DFT results

We ran DFT-HSE06 on open-framework silicon (Si24) (Cmcm) (applied [010]–[100] shear of +2.25%) and found that its computed bandgap energy is 1.05 eV. In experiments on unstrained Si (Cmcm), the band gap is 1.29 eV (powder, optical absorption edge).